Computed values

NaAg3Ti2Se6 [P1] was studied in r2SCAN+rVV10, where its formation energy equals -0.8 eV/atom.

Rb2BaGeTe4 [I-42m] was studied in r2SCAN+rVV10, where its density equals 4.82 g/cm³, its energy above competing phases equals 39 meV/atom and its cohesive energy equals 3.32 eV/atom.

the (100) zinc sulfide surface [Pnma] was studied in r2SCAN+D4, where its surface energy equals 0.3 J/m2.

Al2Ti6N9H2 [P-3m1] (spin-orbit: if heavy) was studied in anisotropic Eliashberg theory in r2SCAN, where its superconducting temperature by anisotropic Eliashberg theory in r2SCAN, with any correction for spin-orbit coupling equals 6.9 K.

KTeO3 [I4] was studied in r2SCAN, where its formation energy equals -1.4 eV/atom.

CsAgSiP2 [Cmme] (temperature: 300) was studied in Boltzmann equation in PET-MAD, on a structure that the potential relaxed and DFT didn't, where its mean lattice thermal conductivity at 300 K by the Boltzmann equation in a learned potential equals 2.14 W/(m K), its lattice thermal conductivity in its best direction at 300 K by the Boltzmann equation in a learned potential equals 4.12 W/(m K), its lattice thermal conductivity in its worst direction at 300 K by the Boltzmann equation in a learned potential equals 0.70 W/(m K), its ratio of the best direction's lattice thermal conductivity to the worst's at 300 K by the Boltzmann equation in a learned potential equals 5.88, its mean lattice thermal conductivity with one isotope of each element at 300 K by the Boltzmann equation in a learned potential equals 2.16 W/(m K) and its mean width of the phonons, as a share of their frequency, at 300 K by the Boltzmann equation in a learned potential equals 2.20 %.

YNi2Cu2Zn [Cmmm] was studied in r2SCAN, where its density equals 7.74 g/cm³, its energy above competing phases equals 2 meV/atom, its cohesive energy equals 4.08 eV/atom and its states at Fermi level equals 0.58 per eV per atom.

AlZr6N4 [Cmcm] was studied in phonons alone in r2SCAN, at 300 K, where its mean free path of electrons at 300 K in r2SCAN equals 3.6 nm.

Sc12C5S7 [P2/m] was studied in r2SCAN, where its magnetic moment equals 0.0 μB/atom.

1T-SiTe2 [P-3m1] was studied in r2SCAN+D4, where its formation energy equals 0.0 eV/atom.

Li3ScTiV3Co5Ge5 [Imm2] was studied in r2SCAN+rVV10, where its density equals 6.75 g/cm³, its energy above competing phases equals 51 meV/atom and its cohesive energy equals 4.52 eV/atom.

TiAuIn [F-43m] (temperature: 300, bands: hse06, carriers: holes, doping: 19) was studied in perturbation theory (r2SCAN), where its electronic permittivity, as AMSET was given it equals 24.7.

WPd2 [Immm] was studied in r2SCAN (remark: with spin-orbit coupling), where its energy above competing phases equals 53 meV/atom.

PtSn3O8 [Cmmm] (temperature: 300) was studied in r2SCAN, where its lattice thermal conductivity in its best direction at 300 K by the Boltzmann equation in r2SCAN equals 49.09 W/(m K), its mean lattice thermal conductivity with one isotope of each element at 300 K by the Boltzmann equation in r2SCAN equals 39.37 W/(m K), its share of the heat-carrying phonons' scattering that is by four-phonon collisions at 300 K by the Boltzmann equation in r2SCAN equals 5.7 %, its free path beyond which half of the heat is carried at 300 K by the Boltzmann equation in r2SCAN equals 82.8 nm, its lattice thermal conductivity along a at 300 K by the Boltzmann equation in r2SCAN equals 32.39 W/(m K) and its lattice thermal conductivity along b at 300 K by the Boltzmann equation in r2SCAN equals 31.57 W/(m K).

Cs3As7 [Cmc2_1] was studied in r2SCAN, where its formation energy equals -0.4 eV/atom.

V4N3 [I4/mmm] was studied in r2SCAN, where its magnetic moment equals 0.0 μB/atom.

LiRu7Rh4 [P3m1] was studied in r2SCAN, where its density equals 11.48 g/cm³, its energy above competing phases equals 37 meV/atom, its cohesive energy equals 5.63 eV/atom and its states at Fermi level equals 0.94 per eV per atom.

Within r2SCAN, with independent particles, YMgSi [P6_3/mmc] is found to have a film's extinction coefficient k at 365 nm of 2.47 and a film's refractive index n at 365 nm of 2.72.

Si17C18 [Cm] was studied in r2SCAN, where its bulk modulus equals 230 GPa.

Within r2SCAN, the (101) KCu4Se3 surface [P4/mmm] is found to have a work function of 4.0 eV.

Within DD-RSH-CAM with spin-orbit coupling, chalcopyrite CuBSe2 is found to have a theoretical excess of the least direct gap over the band gap by DD-RSH-CAM of 0.00 eV.

Within r2SCAN, K3Bi3Ti4V2O18 [P2] is found to have a bulk modulus of 65 GPa.

As measured, WS2 (P63/mmc) has a formation enthalpy of -259.4 kJ/mol, or -0.8962 eV/atom (hexagonal, 298 K). Within optB86b-vdW, 2H-tungsten disulfide [P6_3/mmc] is found to have a formation energy of -0.9 eV/atom.

Ca5Ni2In [I4/mcm] was studied in r2SCAN, where its shear modulus equals 19 GPa and its Young's modulus equals 48 GPa.

Li2TaNbO4 [Pmma] was studied in r2SCAN, where its electronic permittivity by r2SCAN equals 7.62.

Within r2SCAN+rVV10, the (120) surface of K5Ge2Se5 [P-1] is found to have a surface energy of 0.4 J/m2.

Within r2SCAN+U with independent particles and r2SCAN+U's gap, where absorption reaches 1 per μm, HoCuO3 [Pnma] (remark: by direct transitions alone, 0.12 eV above the indirect gap) is found to have a photon energy at which absorption reaches 1 per μm of 1.22 eV.

Within r2SCAN, Cs2CuSbSe4 [Fddd] is found to have a volume of 36 Å³/atom.

Within r2SCAN, sodium lutetium fluoride [P4/nbm] is found to have a volume of 13 Å³/atom.

Within r2SCAN+rVV10, Cs2TlAs7 [P2_12_12_1] is found to have a formation energy of -0.3 eV/atom.

As measured, Y2O3 (Ia-3) has a volume of 15.07 Å³/atom (298 K, diffraction). cubic yttrium oxide was studied in r2SCAN, at 300 K with vibrations, where its volume at 300 K with vibrations by r2SCAN equals 15.07 Å³ per atom.

lutetium pyrogermanate [C2/m] was studied in r2SCANh, of the electrons alone, at long wavelengths, where its birefringence equals 0.038 and its refractive index equals 1.790.